Calculated properties

According to r2SCAN+rVV10, titanium dioxide (I-42d) has a theoretical lowest direct bandgap of 3.91 eV. Experiment gives TiO2 (anatase, I41/amd) a smallest direct gap of 3.5 eV.

According to DFT-HSE06, the scandium aluminum oxide ScAl3O6 (R3) has a theoretical lowest direct bandgap of 7.22 eV.

At the HSE06+D3 level, the potassium lithium bismuth oxide KLiBi2O6 (R3) shows a theoretical lowest direct bandgap of 3.32 eV, a crystallographic density Dx of 5.83 g cm⁻³ and an energy relative to competing phases of 64 meV per atom.

According to DFT-HSE06, cubic BaSnO3 (Pm-3m) has a theoretical lowest direct bandgap of 2.95 eV. In the lab, it shows a smallest direct gap of 3.57 eV (cubic perovskite, single crystal, 300 K, STEM-EELS).

At the HSE06+D3 level, ZnIn2TeS3 (P2/m) shows a theoretical lowest direct bandgap of 1.74 eV, a crystallographic density Dx of 5.03 g cm⁻³ and an energy relative to competing phases of 46 meV per atom.

According to DFT-HSE06, the sodium magnesium vanadium oxide NaMg4V3O12 (I-42d) has a theoretical lowest direct bandgap of 5.03 eV.

According to DFT-HSE06, K2NiF4-type cesium tetrachlorocadmate (I4/mmm) has a theoretical lowest direct bandgap of 5.06 eV.

According to DFT-HSE06, aluminum antimonate (P21212) has a theoretical lowest direct bandgap of 4.03 eV.

According to DFT-HSE06, the cesium yttrium sulfide CsYS2 (R-3m) has a theoretical lowest direct bandgap of 3.71 eV.

At the DFT-HSE06 level, SrCaSi (Pnma) shows a theoretical lowest direct bandgap of 0.86 eV.

According to DFT-HSE06, bismuth orthoborate (Pna21) has a theoretical lowest direct bandgap of 4.90 eV.

According to DFT-HSE06, NpO3F (Immm) has a theoretical lowest direct bandgap of 2.89 eV.

At the DFT-HSE06 level, the barium platinum titanium oxide Ba2PtTiO6 (Fm-3m) shows a theoretical lowest direct bandgap of 2.48 eV.

At the DFT-HSE06 level, the mercury hafnium titanium sulfide HgHf2TiS6 (R-3) shows a theoretical lowest direct bandgap of 1.30 eV.

At the DFT-HSE06 level, the thallium scandium sulfide TlScS2 (P63/mmc) shows a theoretical lowest direct bandgap of 2.64 eV.

According to DFT-HSE06, the barium beryllium oxide BaBe2O3 (Fddd) has a theoretical lowest direct bandgap of 5.74 eV.